Simulation summary

Task: estimate the N12 result for Cd1 Ga4 Sb4 Se1 (space group R3m) ((0001) biaxial strain, ε = -0.8%).
Answer: E(ε) − E(0) 1.520 meV atom⁻¹ and ⟨σ_∥⟩ (tension positive) -0.908 GPa

Task: estimate the MACE-MPA-0 (machine-learned potential) result for Cd1 Co2 La2 Zn1 (space group P-3m1).
Answer: frequency of the lowest Γ-point optical mode (negative values denote imaginary frequencies) 26.17 cm-1

Task: estimate the r2SCAN result for Ni1 Ti1 (space group P31m) ([0001] axis strained uniaxially by -1%) (remark: doubtful: the average over energy may be far from the value at the Fermi level itself, and can even change the other way).
Answer: density of states within about 0.4 eV of the Fermi energy 0.930 states/eV per atom

Q: What does HSE06@PBE give for Cd1 O4 Sn3 (space group P4mm) (in the unit cell of MgSn3O4)?
A: The calculated energy band gap is 0.64 eV.

Task: estimate the r2SCAN+D3(BJ)-ATM result for C12H4I4O2S4 (space group P-1) (external pressure of 1.5 GPa).
Answer: cell volume per atom 15.6 Å^3/atom
Experiment gives C12H4I4O2S4 (P-1) at ambient pressure a volume of 17.76 Å³/atom (300 K, diffraction).

Q: What does r2SCAN give for F1 H1 La2 S2 (space group Ama2)?
A: The ΔE_f is -2.65 eV atom⁻¹.

Task: estimate the r2SCAN result for O6 Sb2 Te1 (space group Cmce) (remark: doubtful: it relaxed to a cell whose proportions differ from the given one's by over 8%).
Answer: m_e* 0.40 m0

Task: estimate the r2SCAN result for CaLa2Ag6 (space group P6/mmm) (-1.6% uniaxial strain along [11-20]).
Answer: density of states within about 0.2 eV of the Fermi energy 0.703 states/eV per atom, E(ε) − E(0) 0.517 meV atom⁻¹ and uniaxial normal stress (compression negative) -0.555 GPa

Q: What does PBEsol give for Bi1 Ca2 O6 Ta1 (space group C2/m)?
A: The ΔE_f is -2.63 eV atom⁻¹.

Task: estimate the mTASK result for C2 O4 Pt1 (space group P21/c).
Answer: median of the energy distribution of optical transitions 8.650 eV

Q: What does PET-OMat-S (machine-learned potential) give for Ge2 Ir2 Ru5 Si2 (space group P3m1)?
A: The ΔE_f is -0.13 eV atom⁻¹.

Q: What does r2SCAN give for alpha-AgGaO2 (space group R-3m) ([0001] axis strained uniaxially by -0.8%)?
A: The cell volume per atom is 12.0 Å^3/atom.
In experiments on unstrained AgGaO2 (Pna21), the volume is 13.59 Å³/atom (293 K, diffraction).

Task: estimate the PBEsol result for C2 Si1 Ta1 (space group P3m1) ((0001) biaxial strain, ε = -1.6%).
Answer: density of states within about 0.4 eV of the Fermi energy 0.349 states/eV per atom, E(ε) − E(0) 8.591 meV atom⁻¹ and ⟨σ_∥⟩ (tension positive) -7.048 GPa

Task: estimate the PBEsol+DMFT result for Co1 Ga1 Ni1 Ta1 (space group P-42m).
Answer: calculated energy band gap 0.00 eV

Task: estimate the PBEsol result for VNiGe (space group P-6m2) (+3% shear strain between [0001] and [1-100]).
Answer: optical reflectivity at a wavelength of 589 nm 48.52 %, refractive index at a wavelength of 589 nm 3.656, absorption index k at 589 nm 2.593, refractive index at a wavelength of 193 nm 2.023 and absorption index k at 193 nm 2.456

Q: What does HSE06 give for Cd3 Hg2 S3 Te2 (space group I-4m2) ([001] axis strained uniaxially by -1.2%)?
A: The calculated minimum direct band gap is 0.750 eV, the E(ε) − E(0) is 0.172 meV atom⁻¹ and the uniaxial normal stress (compression negative) is -0.317 GPa.